- BaRu2Si2 (110) surface (space group Fddd, orthorhombic): r²SCAN surface energy 1.37 J/m2
- trifluoramine oxide (space group R3m, rhombohedral): BSE on r2SCAN linear dichroism of the O K edge 6.81 Mb, depth of the O K edge's first peak under the conduction band by the Bethe-Salpeter equation 5.2 eV
- Sr3AgHBrF3 (space group Imm2, orthorhombic): TASK theoretical band gap 2.30 eV
- Tl2LuSc5Te10 (201) surface (space group C2/m, monoclinic): r²SCAN (remark: perhaps lowered by a distortion) surface energy 0.32 J/m2
- NiCo2(AsO4)2 (space group Cmce): r2SCAN+U formation energy -1.43 eV/atom
- baddeleyite-type titanium dioxide (space group P21/c, monoclinic): HSE06+D3 volume 9.3 Å³/atom; vs experiment: volume 8.68 Å³/atom (diffraction)
- Mg2BeSiB2C2 (space group P3m1, trigonal): r²SCAN net magnetic moment 0.00 μB/atom
- NaDyS2 (space group R-3m, rhombohedral): r2SCAN+rVV10 (remark: 4f moments left out) net magnetic moment 0.00 μB/atom
- DyNi4Cd (space group F-43m, cubic): r²SCAN (remark: 4f moments left out; the magnetic order is undecided) net magnetic moment 0.10 μB/atom
- Ga2SeS (space group P63mc, hexagonal): r2SCAN+rVV10 shear modulus 21 GPa, Young's modulus 52 GPa
- InZr4N3 (space group P63/mmc, hexagonal): r²SCAN phonon-limited resistivity at 300 K along the best direction in r2SCAN, with any correction for spin-orbit coupling 60.95 μΩ cm
- potassium chloride (space group P63/mmc, hexagonal): r²SCAN bulk modulus 19 GPa; vs experiment: KCl (rocksalt, Fm-3m): bulk modulus 17.4 GPa (293 K)
- 3C-silicon carbide (space group F-43m, cubic), carriers: electrons: PBEsol, with the gap widened to HSE06's electronic permittivity with the gap widened to HSE06's 6.3, static permittivity with the gap widened to HSE06's 9.6
- KBiTe2 (space group R-3m, rhombohedral), carriers: electrons, per-atom: 0.05: r²SCAN superconducting temperature with 0.05 electrons per atom in r2SCAN 0.1 K, superconducting temperature by anisotropic theory with 0.05 electrons per atom in r2SCAN 0.2 K, electron-phonon coupling λ with 0.05 electrons per atom in r2SCAN 0.39, logarithmic mean energy of the phonons that couple with 0.05 electrons per atom in r2SCAN 4.6 meV
- CaY3Te3I2 (space group P3m1, trigonal): r2SCAN+rVV10 net magnetic moment 0.00 μB/atom
- vanadium monoxide (space group Pmmn, orthorhombic), temperature: 300: HSE share of the heat-carrying phonons' scattering that is by four-phonon collisions at 300 K by the Boltzmann equation in HSE06 6.0 %, free path beyond which half of the heat is carried at 300 K by the Boltzmann equation in HSE06 64.7 nm
- LiTl2ZnScTe4 (space group R3m, rhombohedral): r²SCAN energy above competing phases 31 meV/atom
- Sc5Zr2TiN8 (space group I4/mmm, tetragonal): r²SCAN density 5.22 g/cm³, energy above competing phases 18 meV/atom, cohesive energy 6.77 eV/atom, states at Fermi level 0.22 per eV per atom
- Na3TlF6 (space group P31c, trigonal): HSE theoretical band gap 5.48 eV
- Mg2AsN3 (space group Cmc21): r²SCAN shear modulus 77 GPa, Young's modulus 196 GPa
- ScMg8N2 (space group P-3m1), (01-15) surface: r²SCAN surface energy 0.83 J/m2
- Hf3Ir4Al (space group P4/mmm, tetragonal): GGA-PBEsol net magnetic moment 0.00 μB/atom
- CoMoO3(SeO3)·H2O (space group P-1, triclinic): derived from harmonic phonons (r2SCAN+U, with PBEsol+U's Born charges) harmonic heat capacity per volume at 298 K by r2SCAN+U 2.44 MJ/(m³·K)
- Fe2Ni3Pt3 (space group Im-3m): r²SCAN density 14.01 g/cm³, energy above competing phases 35 meV/atom, cohesive energy 5.28 eV/atom, states at Fermi level 0.54 per eV per atom
- HgNiO2 (space group R-3m, rhombohedral), temperature: 300: r2SCAN+U (remark: without scattering by spins) lattice thermal conductivity in its best direction at 300 K by the Boltzmann equation in r2SCAN+U 29.52 W/(m K), mean lattice thermal conductivity with one isotope of each element at 300 K by the Boltzmann equation in r2SCAN+U 21.78 W/(m K), lattice thermal conductivity along a at 300 K by the Boltzmann equation in r2SCAN+U 17.15 W/(m K), lattice thermal conductivity along b at 300 K by the Boltzmann equation in r2SCAN+U 17.15 W/(m K), lattice thermal conductivity along c at 300 K by the Boltzmann equation in r2SCAN+U 29.52 W/(m K)
- GaAlN2 (space group Pmc21, orthorhombic): r2SCAN+rVV10 bulk modulus 207 GPa
- Ca4HfN4 (space group P-1, triclinic): r²SCAN density 4.34 g/cm³, energy above competing phases -16 meV/atom, cohesive energy 5.11 eV/atom
- Bi4O4TeCl2 (space group I4/mmm): r²SCAN formation energy -1.20 eV/atom
- Rb3Zn4As4I (104) surface (space group P4/mmm, tetragonal): r²SCAN surface energy 0.32 J/m2
- InSn4Sb5 (space group R3m, rhombohedral): r2SCAN+rVV10, for the best-conducting or the mean polarisation (remark: above a zero of ε1 at 0.57 eV that is too damped to count) energy of the lowest plasmon for the best-conducting or the mean polarisation 14.38 eV
- Cs7Ag4 (space group P3, trigonal): r²SCAN net magnetic moment 0.00 μB/atom
- ClO3F (space group R3m, rhombohedral): HSE theoretical least direct gap 6.89 eV